Calculated properties

At the DFT-HSE06 level, an atomically thin sheet of CdF₂ (+1% biaxial strain in its plane) shows a computed band gap of 5.86 eV. According to DFT (LDA), YFe2CoH6 [Amm2] (on the lattice of YV2CoH6) has a computed band gap of 0.00 eV. At the DFT-PBE level, an atomically thin sheet of GaTe shows a computed band gap of 1.58 eV. At the HSE06@PBE level, Y3TaO7 [C2221] shows a computed band gap of 5.48 eV. At the DFT-HSE06 level, tetragonal Pb₂SeTe [P4̄m2] shows a computed band gap of 0.49 eV. Experiment gives PbSe0.5Te0.5 (alloy, Fm-3m) a band gap of 0.3 eV (300 K, optical gap). According to DFT-r2SCAN, zinc-blende AlP [F-43m] (+0.75% uniaxial strain along [001]) has a computed band gap of 1.84 eV. In experiments on unstrained AlP (F-43m), the band gap is 2.42 eV (298 K). According to DFT-r2SCAN, cubic MoAl₂ [Fm3̄m] has a computed band gap of 0.00 eV. When MoAl2 (phase not stated) is measured, the band gap is 0 eV (metallic, no gap). According to HSE06@PBE, Ga2AlN3 [Immm] has a computed band gap of 2.52 eV. Experimentally, Ga2AlN3 (alloy, P63mc) has a band gap of 4.09 eV (film, photoluminescence peak).